DFT results

Q: What does DFT-PBEsol give for the FeMgF₄(100) surface (Cmmm, orthorhombic) (6.7 Å slab)?
A: The mean nearest-neighbour (NN) spacing is 1.963 Å, the z_max − z_min of the slab's atomic positions is 6.264 Å and the shortest interatomic distance d_min is 1.875 Å.

Task: estimate the DFT-PBEsol result for substitutional Al on the Si site in willemite-II Si₃N₄ (I4̄3d, cubic) (1 of 12 replaced) (remark: doubtful).
Answer: total spin moment per cell 0.995 μB

Q: What does optB88-vdW give for substitutional Cd on the In site in Ga₃InTeSe₃ (P3m1, trigonal) (1 of 4 replaced) (remark: doubtful: the moment doesn't fit the electron count, so bands are partly filled on this k-mesh)?
A: The theoretical HOMO-LUMO gap is 0.000 eV.

Task: estimate the DFT-PBEsol result for the Al₂In₂N₃P(010) surface (Cm, monoclinic) (8.8 Å slab).
Answer: electron affinity 4.49 eV

Q: What does PW91 give for the (11-20) surface of SnSi5 (P3m1) (8.0 Å film, hydrogen-capped)?
A: The IP is 4.77 eV.

Q: What does PBE+D3(BJ) give for substitutional Sc on the Ta site in 1T-TaS₂ (11.1% Sc doping)?
A: The N(E) within ~0.4 eV of EF is 0.408 states/eV per atom.

Task: estimate the HSE06@PBE result for NbAlO₄ (Cmmm, orthorhombic).
Answer: theoretical energy band gap 3.39 eV

Q: What does revTPSS give for cotunnite-type CaF₂ (remark: doubtful: it includes the strain energy of another functional's geometry)?
A: The formation energy from the elements is -3.88 eV/atom.
In the lab, CaF2 (fluorite, Fm-3m) shows a formation enthalpy of -1214 kJ/mol (298 K).

Q: What does HSEsol give for the tetragonal zircon VBiO₄(110) surface (I4₁/amd, tetragonal) (10.3 Å slab)?
A: The theoretical energy band gap is 3.71 eV.

Q: What does PET-OMat-S+D3(BJ) (machine-learned potential) give for ordered WSe₁.₅S₀.₅ (Cm, monoclinic)?
A: The highest Γ-point phonon frequency of the simulation cell is 394.5 cm-1 and the excess enthalpy over a mechanical mixture of R3m WS₂ and R3m WSe₂ is -0.019 meV atom⁻¹.

Task: estimate the DFT-PBE result for substitutional Pt on the Fe site in Ni₂Fe (I4/mmm, tetragonal) (1 of 9 replaced).
Answer: N(E) within ~0.4 eV of EF 0.998 states/eV per atom, spin polarization near EF -54.04 %, total spin moment per cell 33.57 μB and maximum local spin moment 2.737 μB

Q: What does DFT (LDA) give for a 2D slab of WSSe (P3̄m1, trigonal) (3L)?
A: The average electron effective mass is 0.57 m0.

Q: What does DFT-r2SCAN give for a neutral C interstitial in Hf2ZrC3 (P-3m1) (24-atom cell, from the pure elements)?
A: The formation energy E_f is 4.25 eV.

Q: What does DFT (LDA) give for the AlCoFeV(110) surface (F4̄3m, cubic) (5.9 Å slab)?
A: The N(E) within ~0.2 eV of EF is 0.830 states/eV per atom and the maximum local spin moment is 0.001 μB.

Task: estimate the WC result for the CrB-type ZrSi(010) surface (10.0 Å slab).
Answer: N(E) within ~0.2 eV of EF 0.806 states/eV per atom

Q: What does LDA (VWN) give for the AlNi(101̄0) surface (R3̄m, rhombohedral) (6.2 Å slab) (remark: doubtful: it includes the strain energy of another functional's geometry)?
A: The γ_surf is 1.68 J m⁻².

Q: What does PET-OMat-S (machine-learned potential) give for Cd₃ZnTeSe₃ (R3m, rhombohedral)?
A: The formation energy from the elements is -0.58 eV/atom.

Task: estimate the DFT-PBEsol result for the PdPtGe₂(010) surface (Pmc2₁, orthorhombic) (12.3 Å slab).
Answer: N(E) within ~0.2 eV of EF 0.479 states/eV per atom

Q: What does DFT-PBEsol give for the (11-20) surface of PbSiC2 (R3m) (5.1 Å film)?
A: The γ_surf is 1.11 J m⁻².

Task: estimate the RPBE+D3 result for the neutral P vacancy (site 3 of 8) in ordered Ga₀.₁₂₅Al₀.₈₇₅P (R3m, rhombohedral) (48-atom supercell) (remark: doubtful: the moment doesn't fit the electron count, so bands are partly filled on this k-mesh).
Answer: total spin moment per cell 0.557 μB and maximum local spin moment 0.053 μB

Q: What does r2SCAN+D3(BJ) give for YCl₃ (C2/m, monoclinic)?
A: The lattice constant a is 6.853 Å, the length of lattice vector b is 11.82 Å, the cell parameter along the c axis is 6.335 Å, the theoretical density is 2.707 g/cm^3, the mean nearest-neighbour (NN) spacing is 2.640 Å and the conventional unit cell angle β is 111.0 degrees.
In experiments on it, a = 6.92, b = 11.94, c = 6.44 Å (diffraction, on the paper's own axes) and the density is 2.67 g/cm³.

Task: estimate the rev-vdW-DF2 result for the neutral N vacancy (site 1 of 2) in BN (P6̄m2, hexagonal) (36-atom simulation cell, -3% equibiaxial strain parallel to (0001)).
Answer: mean outward displacement of first-shell atoms from the defect site -0.147 Å and maximum host-atom displacement 0.147 Å

Task: estimate the PBE+D3(BJ) result for the (11-20) surface of InAlPAs (R3m) (8.1 Å film).
Answer: theoretical smallest direct gap 1.649 eV

Task: estimate the DFT-r2SCAN result for N substituting for O (site 1 of 3) in Ta2O5 (C2/m) (5% N).
Answer: lattice constant a 8.540 Å, length of lattice vector b 6.738 Å, cell parameter along the c axis 5.766 Å, average bond length at the dopant site (2 nearest neighbors) 1.993 Å and ΔV_atom/V_atom 3.107 %

Q: What does DFT-PBE give for the D019 Fe₃Ge(0001) surface (6.2 Å slab)?
A: The E_vac − EF is 4.41 eV.

Task: estimate the DFT-PBE result for the Al₃NiRhIr(110) surface (P4mm, tetragonal) (8.4 Å slab).
Answer: mean nearest-neighbour (NN) spacing 2.519 Å, z_max − z_min of the slab's atomic positions 6.600 Å and shortest interatomic distance d_min 2.433 Å

Task: estimate the DFT-r2SCAN result for the monoclinic ZrO₂(001) surface (P2₁/c, monoclinic) (10.3 Å slab).
Answer: electron affinity 3.32 eV
When ZrO2 (phase not stated) is measured, the electron affinity is 2.5 eV.

Q: What does WC give for a substitutional Ag impurity in Os (P6₃/mmc, hexagonal) (biaxial ε∥ = +1.5% on (0001), 6.25% Ag)?
A: The N(E) within ~0.4 eV of EF is 0.730 states/eV per atom.

Task: estimate the DFT-r2SCAN result for the GaLiO₂(001) surface (I4₁/amd, tetragonal) (6.4 Å slab).
Answer: IP 5.87 eV

Q: What does DFT-PBEsol give for MnP-type NiSi (Pnma, orthorhombic)?
A: The lattice constant a is 5.116 Å, the length of lattice vector b is 3.354 Å, the cell parameter along the c axis is 5.505 Å, the theoretical density is 6.102 g/cm^3, the mean nearest-neighbour (NN) spacing is 2.265 Å and the shortest interatomic distance d_min is 2.265 Å.
Experiment gives it a = 5.15, b = 3.35, c = 5.6 Å (powder, X-ray diffraction, on the paper's own axes) and a density of 5.97 g/cm³ (orthorhombic, calculated from X-ray lattice constants).

Task: estimate the PBE+D3(BJ) result for Sb2Te3 (R-3m).
Answer: lattice constant a 4.274 Å and cell parameter along the c axis 29.82 Å
As measured, it has a = 4.264, c = 30.424 Å.

Q: What does SevenNet-0 (machine-learned potential) give for InAlO3 (R32)?
A: The B0 is 179 GPa.